Simulation summary

Crystal & Space group & Functional & Remark & Mean atomic volume [Å3/atom] & measured \\
\hline
Fe & Fm-3m, cubic & MEAM (force field) & - & 11.8 & volume = 11.58 Å³/atom (diffraction) \\
Zr3TiTe12 & Cm, monoclinic & rVV10 & - & 30.1 & - \\
FeRuPd6Ni4 & C2/m, monoclinic & PBEsol & doubtful: it relaxed to a cell whose proportions differ from the given one's by over 8% & 13.0 & - \\
TiTaCo2AlNi3 & Pmm2 & EAM (force field) & - & 13.0 & - \\
W3S5Te & Cm, monoclinic & PET-OMat-S+D3(BJ) (machine-learned potential) & - & 19.0 & - \\
Sc3Cu2Al & P4/mmm, tetragonal & PET-OMat-S (machine-learned potential) & - & 18.0 & - \\
Ta6Ir5Ru3Al2 & I4mm, tetragonal & PET-OMat-S (machine-learned potential) & - & 15.5 & - \\
Hf2NbWC3 & P-1, triclinic & r²SCAN & - & 13.0 & - \\
CdHg3Se4 & Pmn21 & SevenNet-0+D3(BJ) (machine-learned potential) & - & 29.5 & - \\
BaMg2N2O8 & P-3, trigonal & HSE06 & - & 13.4 & - \\
CaRu2C2 & I4/mmm, tetragonal & r2SCAN+SOC & - & 14.2 & - \\
V4CrMn & P4/mmm & PBEsol & - & 12.1 & - \\
BaPbHgO2Br2 & Cm, monoclinic & r2SCAN+rVV10 & - & 24.5 & - \\
Zr2In & P63/mmc & vdW-DF3-opt1 & - & 21.7 & - \\
Ru2NiAl3 & P4/mmm, tetragonal & PET-OMat-S (machine-learned potential) & - & 13.1 & - \\
BeCd2SeTe2 & I-4m2 & r²SCAN & - & 28.7 & - \\
MgCd2Zn2Se5 & R3m & PBEsol & - & 25.3 & - \\
Cd6S5Se & Cm, monoclinic & PBEsol & - & 25.4 & - \\
MnCoGa & I4mm, tetragonal & PBEsol & - & 12.1 & - \\
ScAlN2 & P4/nmm, tetragonal & r2SCAN+rVV10 & - & 9.9 & - \\
Hf4ZrSSe9 & Cm & rev-vdW-DF2 & - & 24.7 & - \\
PdNi5 & P-62m, hexagonal & SevenNet-0 (machine-learned potential) & - & 11.6 & - \\
spinel CuCr2Se4 & - & LDA & - & 18.5 & volume = 19.72 Å³/atom (293 K, diffraction) \\
Cd4Te3Se & Cm, monoclinic & HSE06 & - & 33.7 & - \\
Mg2ScTiRh2Pt2 & P-42m, tetragonal & PBEsol & - & 15.3 & - \\
Hg4Mg8TeS7Se4 & P3m1, trigonal & MACE-MPA-0 (machine-learned potential) & - & 26.6 & - \\
Au2Sn & I4/mmm & r²SCAN & - & 20.1 & - \\
Ni2HfGe2 & P4/nmm & r2SCAN+rVV10 & - & 14.3 & - \\
CaFAt & P4/nmm, tetragonal & rVV10 & - & 25.8 & - \\
CaCu2Zn2 & I4/mmm, tetragonal & PBEsol & - & 17.0 & - \\
MnPt4Zn3 & Pmmm, orthorhombic & PBEsol & - & 14.1 & - \\
Na2LiBa3SbBi2 & Amm2, orthorhombic & HSE06 & - & 35.4 & - \\